PET-OMAD-S (machine-learned potential) run on CSi7 [P3m1] finished: elastic modulus C44 = 50.70 GPa, Hill-averaged Poisson ratio = 0.262, Vickers hardness (empirical model) = 8.499 GPa, v_L (polycrystal) = 8.379 km/s, polycrystalline shear wave velocity = 4.760 km/s, θ_D^el = 607.6 K
PBEsol run on KCdSb [P4/nmm] finished: elastic modulus C44 = 9.82 GPa, Hill-averaged Poisson ratio = 0.278, v_L (polycrystal) = 2.943 km/s, polycrystalline shear wave velocity = 1.632 km/s, θ_D^el = 172.1 K [observed: longitudinal speed of sound = 2.688 km/s (tetragonal, ceramic, 300 K, ultrasonic echometer), transverse speed of sound = 1.565 km/s (tetragonal, ceramic, 300 K, ultrasonic echometer)]